* ZrO2 (space group C2/m): rigid-ion Morse (force field) volume 14.8 Å³/atom; vs experiment: ZrO2 (P21/c): volume = 11.74 Å³/atom (diffraction)
* W3Nb2Ta (space group P2/m): r2SCAN+SOC volume 16.8 Å³/atom
* SbOCl (space group P4/nmm): HSE06+D3 volume 18.0 Å³/atom; vs experiment: SbOCl (P21/c): volume = 22.66 Å³/atom (diffraction)
* ZnCd5O6 (space group P-4m2): HSE06 hybrid DFT volume 19.0 Å³/atom
* Mg4Si3GeN8 (space group P1): DFT (PBEsol) volume 10.9 Å³/atom
* ZnCdTl2F6 (space group P4/mmm), at 8 GPa: DFT (PBEsol) volume 14.2 Å³/atom
* hcp Cd: optB86b-vdW volume 21.8 Å³/atom; vs experiment: volume = 21.59 Å³/atom (diffraction)
* CdPb4STe4 (space group R3m): r2SCAN+rVV10 volume 31.1 Å³/atom
* BiPbCu (space group F-43m): r2SCAN meta-GGA volume 25.7 Å³/atom
* spinel Ti2MgO4, +2% uniaxial strain along [001]: PET-MAD-S 1.6 (machine-learned potential) volume 10.8 Å³/atom
* AlB2-type MnB2 (space group P6/mmm): HISS volume 8.5 Å³/atom; vs experiment: volume = 7.93 Å³/atom (diffraction)
* VTi2C2Si (space group P-6m2): DFT-LDA volume 11.0 Å³/atom
* TiNiSi4 (space group R-3m), -0.75% uniaxial strain along [11-20]: DFT-LDA volume 14.0 Å³/atom
* WMn2Ga (space group Fm-3m): DFT (PBEsol) volume 12.4 Å³/atom
* PbGeSe2 (space group P4/nmm): GAM volume 31.3 Å³/atom
* CdGe2Cl6 (space group C2/m): r2SCAN+rVV10 volume 25.1 Å³/atom